Calculated properties

Compound  Symmetry  Theory  Result  lab value
cubic MgBeSi  F-43m, No. 216  DFT-r2SCAN  density 2.27 g/cm³; energy above competing phases 157 meV/atom; cohesive energy 3.34 eV/atom; states at Fermi level 0.10 per eV per atom  -
monoclinic Ba6NiIn2  P21/c, No. 14  DFT-r2SCAN  density 4.41 g/cm³; energy above competing phases 81 meV/atom; cohesive energy 2.64 eV/atom; states at Fermi level 0.61 per eV per atom  -
monoclinic Sc2O3  C2/m, No. 12  DFT-r2SCAN  density 3.81 g/cm³; energy above competing phases 81 meV/atom; cohesive energy 7.08 eV/atom  Sc2O3 (Ia-3): density = 3.864 g/cm³ (powder, given as specific gravity), cohesive energy = 7.03 eV per atom (with the zero-point motion left in, extrapolated to 0 K, from enthalpies of formation and atomisation)
SiSeS  Pmmn  r²SCAN+rVV10  density 3.40 g/cm³; energy above competing phases 73 meV/atom; cohesive energy 4.09 eV/atom  SiSeS (phase not stated): density = 2.63 g/cm³ (orthorhombic, shock-synthesised)